DFT results

KLiCdSe2 (C2/m)
functional: r²SCAN+rVV10
volume: 28 Å³/atom

C₁₀H₁₀Br₂N₂ (No. 2)
functional: r²SCAN+D3(BJ)
volume: 12 Å³/atom

AlGa₂N₂P (No. 156)
functional: DFT (r2SCAN)
volume: 14 Å³/atom

bismuth sulfide (Bi₂S₃) (No. 159), +1.6% equibiaxial strain in (0001)
functional: DFT (r2SCAN)
volume: 28 Å³/atom
expt.: unstrained Bi2S3 (Pnma): volume 24.91 Å³/atom (diffraction)

TiRhCu₂Ni₂ (No. 44)
functional: hybrid DFT (HSE06)
volume: 12 Å³/atom

Be₂Zn₃S₅ (No. 160), under 10 GPa
functional: DFT-PBEsol
volume: 16 Å³/atom

LaY2O4I (P4/mmm)
functional: DFT (r2SCAN)
volume: 19 Å³/atom

MgZn4S4Te (Imm2)
functional: DFT (r2SCAN)
volume: 22 Å³/atom

Co5Pd3 (R3m), at 10 GPa
functional: PET-OMat-S (machine-learned potential)
volume: 12 Å³/atom

RbScGaF7 (Amm2), -1.2% uniaxial strain along [001]
functional: hybrid DFT (HSE06)
volume: 14 Å³/atom

Ti₂MoPt (No. 123)
functional: hybrid DFT (HSE06)
volume: 15 Å³/atom

Sr₂Sn (No. 62)
functional: DFT (r2SCAN)
volume: 38 Å³/atom
expt.: volume 37.94 Å³/atom (diffraction)

SrMgAuSi₂ (No. 119)
functional: AM05
volume: 20 Å³/atom

RhZn₂Ga (No. 11), -0.5% equibiaxial strain in (001)
functional: PET-MAD-S 1.6 (machine-learned potential)
volume: 14 Å³/atom

C₆H₄Br₂O₂Te (No. 7)
functional: rVV10
volume: 14 Å³/atom

Ti₄CN₃ (No. 65), -1.6% uniaxial deformation along [010]
functional: DFT (r2SCAN)
volume: 10 Å³/atom

Cu₂InBi₃ (No. 38)
functional: DFT-PBEsol
volume: 23 Å³/atom

9R-BaRuO3 (R-3m), +1% biaxial strain in the (0001) plane
functional: DFT-PBEsol
volume: 14 Å³/atom
expt.: unstrained BaRuO3 (R-3m): volume 13.78 Å³/atom (diffraction)

NaSrLaBr₆ (No. 143)
functional: hybrid DFT (HSE06)
volume: 29 Å³/atom

NiAgAl4 (P4/mmm)
functional: SevenNet-l3i5 (machine-learned potential)
volume: 17 Å³/atom

Hf₄Ti₂SiGe₃ (No. 38), +1.2% uniaxial deformation along [100]
functional: MACE-MPA-0 (machine-learned potential)
volume: 18 Å³/atom

Ba₄AsI₅ (No. 71)
functional: SOGGA
volume: 44 Å³/atom

pyrite-type silica
functional: AM05
volume: 7 Å³/atom
expt.: SiO2 (P3121): volume 12.62 Å³/atom (diffraction)

wurtzite InSb (P63mc), +1.2% uniaxial strain along [0001]
functional: DFT-PBEsol
volume: 35 Å³/atom
expt.: unstrained InSb (F-43m): volume 34.12 Å³/atom (diffraction)

CH₃N₃O₂Se (No. 2), +1.6% equibiaxial strain in (010)
functional: r²SCAN+D3(BJ)
volume: 12 Å³/atom

Y2Ag2Cd3 (C2/m)
functional: DFT (r2SCAN)
volume: 23 Å³/atom

Hf₈Ru₃Pd (No. 123)
functional: DFT-PBEsol
volume: 18 Å³/atom

B3 magnesium telluride
functional: BLYP
volume: 36 Å³/atom
expt.: MgTe (P63mc): volume 32.42 Å³/atom (diffraction)

V₅Mo₃ (No. 123), +1.2% uniaxial deformation along [001]
functional: DFT (r2SCAN)
volume: 14 Å³/atom

LaPtAu2 (C2/c), at 4.5 GPa
functional: rMS-RPBEl
volume: 21 Å³/atom

HgZnSSe (No. 160)
functional: DFT-PBEsol
volume: 24 Å³/atom

Ti7Cu (I4/mmm)
functional: DFT-PBEsol
volume: 16 Å³/atom